compound & space group & case & theory & remark & result & measured \\
\hline
NaNbO$_{3}$ & No. 99 & - & hybrid DFT (HSE06) & - & calculated smallest direct gap 4.078 eV & NaNbO3 (Pbcm): smallest direct gap 4.45 eV (295 K, spectroscopic ellipsometry) \\
spinel MgTi$_{2}$O$_{4}$ & - & - & PBEsol+DMFT & - & largest lasting moment of a d shell in the paramagnet 0.410 μB; largest instantaneous moment of a d shell 1.348 μB; mass enhancement of the quasiparticles 1.756 & - \\
Zr$_{3}$CrSe$_{6}$ & No. 148 & - & DFT (r2SCAN) & - & formation energy -1.4 eV per atom & - \\
AgNCO & No. 2 & - & r²SCAN+D3(BJ) & - & density 4.215 g/cm³; mean distance to the nearest neighbour 1.439 Å; lattice constant a 5.685 Å; lattice constant b 6.523 Å; lattice constant c 6.550 Å & - \\
NbNi$_{2}$Al$_{5}$ & No. 139 & - & MACE-MPA-0 (machine-learned potential) & without LO-TO splitting & highest zone-center phonon frequency 371 cm⁻¹ & - \\
tetragonal FeIrPt6 & I4/mmm, #139 & +2% biaxial strain parallel to (001) & DFT (r2SCAN) & - & volume 15 Å³ per atom & - \\
Ce2PdGe & P21/m & - & DFT (r2SCAN) & - & net magnetic moment 0.6 μB per atom & - \\
Sb2As2Te3 & Pm & at 1.5 GPa & DFT (LDA) & - & calculated band gap 0.0 eV & - \\
Y$_{2}$S$_{2}$Se & No. 71 & on the lattice of Bi2S2Se & DFT (r2SCAN) & - & shear modulus (Hill average) 25.84 GPa; Young's modulus (Hill average) 63.15 GPa; Poisson's ratio (Hill average) 0.222; longitudinal speed of sound in a polycrystal 4.520 km/s; transverse speed of sound in a polycrystal 2.702 km/s; elastic Debye temperature 286.1 K & - \\
Ba$_{2}$IrN$_{6}$ & No. 225 & - & RPA@r²SCAN & - & formation energy 1.2 eV per atom & - \\
LiAg$_{2}$SbCl$_{6}$ & No. 146 & - & r²SCAN-L & doubtful: it includes the strain energy of another functional's geometry & formation energy -1.0 eV per atom & - \\
Pd$_{2}$Al & No. 62 & - & DFT (PBEsol) & - & density of states within about 0.4 eV of the Fermi level 0.373 states/eV per atom & - \\
AuGe4 & Ccce & - & optB88-vdW & - & formation energy 0.2 eV per atom & - \\
4H(a)-TaSe$_{2}$ & - & +3.6% shear strain between [1-100] and [0001] & r²SCAN+D3(BJ) & - & density of states within about 0.4 eV of the Fermi level 0.637 states/eV per atom & - \\
In$_{3}$Ga$_{5}$Se$_{5}$S$_{3}$ & No. 156 & +0.75% biaxial strain in the (0001) plane & r²SCAN+D3(BJ) & - & calculated band gap 1.1 eV & - \\
BiNi2GaO6 & R3 & - & DFT (PBEsol) & - & volume 10 Å³ per atom & - \\